Calculated properties

AuInSn2 (P-6m2, hexagonal) was studied in PET-MAD-S 1.6 (machine-learned potential), where its bulk modulus B_0 equals 60 GPa.
Within PET-MAD-S 1.6 (machine-learned potential), Pd3PtGe2Si2 (Pm, monoclinic) is found to have a bulk modulus B_0 of 141 GPa.
Within EAM (force field), FeCoNiPt (Imm2) is found to have a bulk modulus B_0 of 179 GPa.
Experimentally, Zn2SnO4 (Fd-3m) has a bulk modulus of 150 GPa (inverse cubic spinel, 300 K, high-pressure synchrotron powder XRD). Within rigid-ion Morse (force field), normal spinel Zn2SnO4 (Fd-3m, cubic) is found to have a bulk modulus B_0 of 159 GPa.
Within SevenNet-0 (machine-learned potential), Ti4CN3 (C2/m, monoclinic) is found to have a bulk modulus B_0 of 280 GPa.
Measurements on InTaO4 (P2/c) find a bulk modulus of 179 GPa (wolframite). wolframite InTaO4 (P2/c) was studied in MACE-MPA-0 (machine-learned potential), where its bulk modulus B_0 equals 164 GPa.
ScAlSb2 (R3m, rhombohedral) was studied in PET-OMAD-S (machine-learned potential), where its bulk modulus B_0 equals 46 GPa.
Pt2BiP3 (P21) was studied in PET-OMat-S (machine-learned potential), where its bulk modulus B_0 equals 139 GPa.
Within DFT (PBE), B6As2PSb3 (P31m, trigonal) is found to have a bulk modulus B_0 of 115 GPa.
Mo3Al3SiGe2 (C2, monoclinic) was studied in PET-OMat-S (machine-learned potential), where its bulk modulus B_0 equals 162 GPa.
YHfZrTi (Cm, monoclinic) was studied in PET-OMat-S (machine-learned potential), where its bulk modulus B_0 equals 70 GPa.
Na2Au2PbGe (Cm) was studied in DFT (PBE), where its bulk modulus B_0 equals 42 GPa.